DFT results

Within DFT-LDA, the (11-20) surface of NbPtGe in P-6m2 (8.6 Å film) is found to have a N(E) within ~0.2 eV of EF of 0.601 states/eV per atom. Ba3O in Cmme was studied in HSE06 hybrid DFT, where its calculated band gap Eg equals 0.0 eV. Within HSE06 hybrid DFT, a (11-20)-oriented surface of potassium hexafluoroarsenate(V) in R-3m (3.7 Å film) is found to have a mean distance to the closest neighbouring atom of 1.866 angstrom, a slab thickness d between the centres of the outermost atoms of 2.430 angstrom and a minimum distance between any two atoms of 1.731 angstrom. Within r2SCAN meta-GGA, a neutral Te vacancy (VTe) (next to 1 Cu and 2 Pt) in PtCuTe4 in P2/m (48-atom cell, from the pure elements) is found to have an E_form of 1.0 eV. A (11-20) film of Y3C (about 7 Å thick, with La for the outermost Y) was studied in HISS+SOC, where its vacuum work function equals 2.5 eV. A 2D form of HPbOI in C2/m (2 layers) was studied in DFT-LDA, where its calculated minimum vertical band gap equals 2.109 eV. A (11-20)-oriented surface of C40 tantalum digermanide (4.1 Å film) was studied in HSE06 hybrid DFT (remark: doubtful: it includes the strain energy of another functional's geometry), where its specific surface energy equals 1.5 J/m2. Within DFT (PBEsol), CaPb7Se8 in P4/mmm (far pair) is found to have a pair binding energy (negative = bound) of -0.046 eV. A Pb dopant on an Al site (PbAl) in YGaAl2 in P4/mmm (1 in 16) was studied in r2SCAN meta-GGA, where its substitutional energy equals 0.5 eV. A (100)-oriented surface of Zr2FeSi2 in P4/mbm (6.1 Å film) was studied in r2SCAN meta-GGA, where its vacuum work function equals 3.5 eV. B3 lithium chloride was studied in MACE-MPA-0 (machine-learned potential), where its volume equals 22 Å3/atom. In experiments on LiCl (Fm-3m), the volume is 17.00 Å³/atom (diffraction). Within MACE-MPA-0 (machine-learned potential), a Br dopant on a Se site (BrSe) in Cu3AsSe4 in P-43m (1 in 16) is found to have a substitutional energy of -0.6 eV. Within HSE06 hybrid DFT, a (0001)-oriented surface of CdSb2 in P-3m1 (16.4 Å film) is found to have a calculated band gap Eg of 0.0 eV. An As dopant on a Te site (AsTe) in NbTeBr3 in P2/c (1 in 8) was studied in rVV10, where its total spin magnetic moment of the cell equals 1 μ_B and its largest single-site spin moment (m_max) equals 0.313 μ_B. Within DFT (PBEsol), a (110)-oriented surface of SnPtO4 in I41md (9.3 Å film) is found to have an IP of 6.6 eV. Within r2SCAN+rVV10, SrGe2I5Br in Cm is found to have an avg. distance from Br to its 3 NNs of 2.852 angstrom and an avg. distance from I to its 3 NNs of 3.112 angstrom. Within r2SCAN meta-GGA, Si substituting for O in rhombohedral KNbO3 in R3m (1 in 21) is found to have a total spin magnetic moment of the cell of 2 μ_B. Within HSE06 hybrid DFT, Tl2VCl5F in I4mm is found to have a calculated band gap Eg of 1.9 eV. A neutral native Ga interstitial (Ga(i)) in In3GaN4 in Cm (32-atom cell, from the pure elements) was studied in DFT (PBEsol), where its E_form equals 4.2 eV. Within DFT (PBEsol), YZrAs in I4/mmm is found to have a compression modulus of 100 GPa. K2RbAg3O6 in P2/m was studied in DD-r2SCANH (remark: doubtful: the step to a band edge, which was taken from another method's bands, may not hold here), where its calculated band gap Eg equals 2.7 eV. Within DFT (PBEsol), a (100)-oriented surface of Ti4MnBi2 in I4/mcm (10.4 Å film) is found to have a calculated band gap Eg of 0.0 eV. When bulk Ti4MnBi2 (I4/mcm) is measured, the band gap is 0 eV (a metal, no gap). MgSnCoF6 in P312 was studied in HISS, where its me* equals 0.95 m0. Sb substituting for Ge in Fe3Ge in Pm-3m (1 in 8) was studied in DFT (PBEsol), where its N(E) within ~0.4 eV of EF equals 1.004 states/eV per atom, its degree of spin polarisation around EF equals -52.11 % and its largest single-site spin moment (m_max) equals 2.121 μ_B.